Computed values

Q: What does evGW0@PBEsol give for a sheet of WMoS3Se (Cm) (1 layer)?
A: The calculated smallest direct gap is 2.615 eV.

Q: What does vdW-DF-C09 give for a sheet of Bi2PoSe2 (R3m) (2 layers)?
A: The mean electron mass is 0.07 electron masses.

Q: What does TASK give for a Cl_C center in 3R graphite (carbon) (on 1 of 50 sublattice sites) (remark: doubtful: the moment doesn't fit the electron count, so bands are partly filled on this k-mesh)?
A: The net spin moment of the cell is 0.547 μB and the largest spin moment on one atom is 0.048 μB.

Q: What does HSE06 give for a (10-10) surface slab of RhPdAs (roughly 11 angstroms thick, using the ordered phase's crystallographic axes)?
A: The work function is 4.70 eV.

Task: estimate the BEEF-vdW result for a Cu_Mn center (9-fold site) in Ca2Mn2O2SSe (P1) (on 1 of 8 sublattice sites).
Answer: net spin moment of the cell 4 μB and largest spin moment on one atom 4.167 μB

Task: estimate the HSEsol result for La3Rh4Ga2 (C2/m).
Answer: calculated band gap 0.00 eV

Task: estimate the r2SCAN result for YSc2PtGa3Ge2 (Amm2).
Answer: energy of formation -0.87 eV per atom

Q: What does HSE06 give for a (100) slab of MgLaPd2Al (P4/nmm) (film 6.4 angstroms in thickness)?
A: The work function is 3.52 eV.

Q: What does HSE12s+SOC give for GaBNP (P3m1)?
A: The calculated smallest direct gap is 1.417 eV.

Task: estimate the r2SCAN result for Ti2Ir2In (P4/mbm).
Answer: lattice constant a 7.470 Å and lattice constant c 2.964 Å

Task: estimate the PBEsol+DMFT result for Mg12RhIn3 (P4/mmm).
Answer: largest lasting moment of a d shell in the paramagnet 0.026 μB and largest instantaneous moment of a d shell 0.938 μB

Q: What does MACE-MPA-0 (machine-learned potential) give for Hf substituting for Fe in FePt3 (P4/mmm) (1 in 8)?
A: The substitution energy is -3.34 eV.

Task: estimate the r²SCAN+rVV10 result for a K_Sr center in orthorhombic perovskite strontium hafnate (Pnma) (on 1 of 8 sublattice sites).
Answer: calculated widest gap near the Fermi level 4.718 eV and calculated gap between filled and empty levels 0.000 eV
Experiment gives SrHfO3 (Pnma) a band gap of 6.1 eV (film, spectroscopic ellipsometry).

Task: estimate the r2SCAN result for a Bi_Ti center in L12 TiRh3 (on 1 of 8 sublattice sites) (remark: doubtful).
Answer: substitution energy 2.86 eV

Q: What does HSE06 give for a Cl_As center in B8 aluminum arsenide (on 1 of 18 sublattice sites)?
A: The density of states within about 0.4 eV of the Fermi level is 0.110 states/eV per atom.

Q: What does PBEsol give for a neutral Ba vacancy (8-fold site) in Ba6Ni5O15 (R32) (26-atom cell)?
A: The net spin moment of the cell is 2 μB and the largest spin moment on one atom is 0.991 μB.